First-principles data

| Compound | Symmetry | experiment | Method | Remark | Result |
|---|---|---|---|---|---|
| Heusler Mn2VGa | - | ordered moment = -1.28 μB (for Mn, 295 K, neutron diffraction at room temperature), ordered moment = 0.7 μB (for V, with roughly 8% anti-site disorder, at 6 K, by neutron diffraction) | LAK | - | spin moment per Mn atom 3.67 μB; spin moment per V atom 2.22 μB |
| Nowotny chimney-ladder Mn15Si26 | - | - | AM05 | - | spin moment per Mn atom 0.00 μB |
| o-TbMnO3 | - | ordered moment = 3.95 μB (for Mn, the largest moment in an elliptical cycloid, at 12 K, by neutron diffraction, on a powder) | HSEsol | 4f moments left out | spin moment per Mn atom 3.24 μB |
| hexagonal BaMnO3 | P6_3mc, No. 186 | BaMnO3 (hexagonal, P63/mmc): ordered moment = 3 μB (for Mn, 1.8 K) | revPBE | - | spin moment per Mn atom 2.27 μB |
| tetragonal Mn2Sb | P4/nmm | ordered moment = 3.87 μB (single crystal, for Mn, single-crystal neutron diffraction extrapolated to 0 K) | SCAN | - | spin moment per Mn atom 4.15 μB |
| α-Mn2O3 | Pbca, No. 61 | ordered moment = 3.5 μB (for Mn, 2 K, neutron powder diffraction) | PBEsol | - | spin moment per Mn atom 3.20 μB |
| tetragonal BaMn2P2 | I4/mmm, No. 139 | ordered moment = 4.2 μB (for Mn, give or take 0.1, at a low temperature) | BEEF-vdW | - | spin moment per Mn atom 3.27 μB |
| half-Heusler MnPtSn | F-43m, No. 216 | ordered moment = 3.52 μB (cubic half-Heusler, for Mn, 2 K, powder neutron diffraction) | vdW-DF2 | - | spin moment per Mn atom 3.87 μB |
| MnPt | P4/mmm | ordered moment = 4.3 μB (tetragonal, for Mn, 290 K) | vdW-DF2 | - | spin moment per Mn atom 3.79 μB |
| L21 Cu2MnIn | - | - | PBEsol | - | spin moment per Mn atom 3.52 μB |
| monoclinic Mn2Al3Si3O11(OH)3 | P2_1/m, No. 11 | - | rVV10 | - | spin moment per Mn atom 4.17 μB |
| cubic RbMnF3 | - | - | HSE06+D3 | - | spin moment per Mn atom 4.26 μB |
| chalcopyrite MnGeP2 | - | - | PBEsol | - | spin moment per Mn atom 3.13 μB |
| tetragonal Pb2MnO4 | P-42_1c, No. 114 | - | r2SCAN | - | spin moment per Mn atom 2.47 μB |
| huebnerite MnWO4 | - | ordered moment = 4.6 μB (for Mn, at a low temperature, by neutron powder diffraction, on a polycrystal) | PBE+U | - | spin moment per Mn atom 4.22 μB |
| mullite-type BiMn2O5 | - | - | HSE06+D3 | - | spin moment per Mn atom 3.26 μB |